DFT results

In the lab, InAs (F-43m) shows a formation enthalpy of -13.9 kcal/mol (298 K, hot-zone calorimetry). According to PBE+D3, zinc-blende InAs (F-43m) has an E_f of -0.2 eV/atom.
At the BLYP level, kotoite-type B2Mg3O6 shows an E_f of -2.8 eV/atom.
According to GGA-PBEsol, CdIn2S4 (#227) has an E_f of -0.6 eV/atom.
When NiPr (Cmcm) is measured, the formation enthalpy is -56.19 kJ/mol, or -0.2912 eV/atom (powder, high-temperature direct synthesis calorimetry). According to MS2, CrB-type NiPr has an E_f of -0.2 eV/atom.
Experiment gives Cl4Se (C2/c) a formation enthalpy of -183.3 kJ/mol (298 K). According to HSE06+D3, Cl4Se (#15) has an E_f of -0.4 eV/atom.
According to RPBE, CdMoO6Te (#113) (remark: it relaxed far from the starting structure) has an E_f of -1.4 eV/atom.
As measured, O2W (P21/c) has a formation enthalpy of -589.6 kJ/mol, or -2.037 eV/atom (298 K, Kubaschewski thermochemical tables). According to LDA, monoclinic O2W (#14) has an E_f of -2.3 eV/atom.
According to r2SCAN+D3, L12 LaPd3 (Pm-3m) has an E_f of -0.8 eV/atom.
At the HSE06 level, 1T-Se2V (#164) shows an E_f of -0.9 eV/atom.
At the r2SCAN+D4 level, Heusler Rh2CuSn (Fm-3m) shows an E_f of -0.4 eV/atom.
Experiment gives Co2GeMn (Fm-3m) a formation enthalpy of -126.4 kJ/mol (powder, 298 K, high-temperature direct synthesis calorimetry). According to r2SCAN+D4, Heusler Co2GeMn has an E_f of -0.3 eV/atom.
According to vdW-DF-cx, tetragonal CsAuCl3 perovskite (I4/mmm) has an E_f of -1.2 eV/atom.